Computed values

rVV10 gives C₁₆H₁₀HgN₄S₄ [C2, No. 5] (remark: doubtful: the cell isn't fully relaxed) a calculated bandgap of 2.1 eV.
HSE06 gives PtS (platinous sulfide) [P4₂/m, No. 84] (-2% biaxial strain in the (100) plane) a calculated bandgap of 1.2 eV. Measurements on unstrained PtS (P42/mmc) find a band gap of 1.4 eV (powder, diffuse reflectance).
optB88-vdW predicts that ordered Zn₀.₂Cd₀.₂Hg₀.₆S₀.₄Te₀.₆ [Pm, No. 6] has a calculated bandgap of 0.0 eV.
HSE06 predicts that RbTlF2 [Amm2] has a calculated bandgap of 4.2 eV.